r2SCAN meta-GGA run on yttrium nickel borocarbide (YNi2B2C) in I4/mmm finished: mean atomic volume = 10.7 Å3/atom
DFT (PBEsol) run on L11-ordered AuCu finished: mean atomic volume = 14.5 Å3/atom [lab value: AuCu (P4/mmm): volume = 14.39 Å³/atom (diffraction)]
DFT (PBEsol) run on Be2Cd3STe4 in Imm2, at 8 GPa finished: mean atomic volume = 23.5 Å3/atom
r²SCAN+rVV10 run on indium tin oxide In4SnO8 in C2/m, -1.6% uniaxial strain along [001] finished: mean atomic volume = 13.8 Å3/atom
r²SCAN+D4 run on AcSCl in F-43m finished: mean atomic volume = 29.0 Å3/atom
r2SCAN meta-GGA run on lead zirconate (PbZrO3) in Imma finished: mean atomic volume = 14.2 Å3/atom [lab value: PbZrO3 (Pbam): volume = 14.25 Å³/atom (300 K, diffraction)]
DFT-LDA run on copper zinc chloride Cu2ZnCl4 in P-42m finished: mean atomic volume = 19.7 Å3/atom
r²SCAN+SOC run on ZrNbSi2Sb2 in P4mm finished: mean atomic volume = 19.3 Å3/atom
SevenNet-l3i5 (machine-learned potential) run on cesium lithium thallium chloride Cs2LiTlCl6 in Fm-3m, +0.5% biaxial strain in the (001) plane finished: mean atomic volume = 30.0 Å3/atom
DFT (PBEsol) run on HfTi3Rh4As4 in P-43m finished: mean atomic volume = 16.9 Å3/atom
SevenNet-l3i5 (machine-learned potential) run on cesium bismuth fluoride CsBi2F7 in Cmmm, at 7.5 GPa finished: mean atomic volume = 17.9 Å3/atom
PET-MAD-S 1.6 (machine-learned potential) run on BeZn2S2Se in P3m1 finished: mean atomic volume = 18.9 Å3/atom
SevenNet-l3i5 (machine-learned potential) run on Zr-Sc-Ru-Pd compound Zr3Sc3Ru2Pd4 in I4/mmm, -1.6% biaxial strain in the (110) plane finished: mean atomic volume = 18.1 Å3/atom
DFT (PBEsol) run on Sc-Ni-Cu-Zn compound ScNiCuZn in F-43m finished: mean atomic volume = 13.7 Å3/atom
DFT (PBEsol) run on zircon-type hafnium silicate finished: mean atomic volume = 10.8 Å3/atom [lab value: volume = 10.73 Å³/atom (diffraction)]
r2SCAN meta-GGA run on calcium lead selenide Ca2PbSe3 in P-3m1 finished: mean atomic volume = 27.4 Å3/atom
PET-OMat-S (machine-learned potential) run on B4N3P in Pm finished: mean atomic volume = 7.3 Å3/atom
HSE06 hybrid DFT run on potassium indium bismuth bromide K2InBiBr6 in R3 finished: mean atomic volume = 40.0 Å3/atom
PET-OMAD-S (machine-learned potential) run on Mg3GeSe4 in I-42m finished: mean atomic volume = 27.4 Å3/atom
r2SCAN meta-GGA run on strontium bismuth oxide SrBi2O6 in P-31m, at 9 GPa finished: mean atomic volume = 14.5 Å3/atom [lab value: SrBi2O6 (P-31m) at ambient pressure: volume = 15.77 Å³/atom (diffraction)]
GAM run on mercury zinc tin antimonide HgZnSn2Sb4 in I-4 finished: mean atomic volume = 36.6 Å3/atom
DFT (PBEsol) run on TaTi2SiC4 in P3m1, -0.8% uniaxial strain along [0001] finished: mean atomic volume = 12.5 Å3/atom
DFT (PBEsol) run on hafnium tantalum carbide HfTaC2 in P4/mmm finished: mean atomic volume = 11.5 Å3/atom
N12 run on calcium orthovanadate (Ca3V2O8) in C2/m finished: mean atomic volume = 12.9 Å3/atom
BEEF-vdW run on Ti-Ta-V-Mn compound Ti4TaV3Mn2 in Amm2, +3% uniaxial strain along [100] finished: mean atomic volume = 14.8 Å3/atom
DFT (PBEsol) run on indium gallium nitride InGaN2 in R-3m, at 1.5 GPa finished: mean atomic volume = 10.9 Å3/atom
HSE03 run on Zn-La-Sc-Cd compound ZnLaScCd in F-43m finished: mean atomic volume = 25.1 Å3/atom
PET-OMat-S (machine-learned potential) run on WGe5C6 in C222 finished: mean atomic volume = 12.6 Å3/atom
HSE06 hybrid DFT run on Sc6Se3Te2O in C2/m finished: mean atomic volume = 20.5 Å3/atom
vdW-DF2 run on thallium vanadium selenide Tl3VSe4 in I-43m finished: mean atomic volume = 33.8 Å3/atom
HSE06 hybrid DFT run on Zr3HfCu2 in P4/mmm finished: mean atomic volume = 19.3 Å3/atom
DFT-LDA run on WGe2 in I4/mmm, -1% biaxial strain in the (001) plane finished: mean atomic volume = 14.4 Å3/atom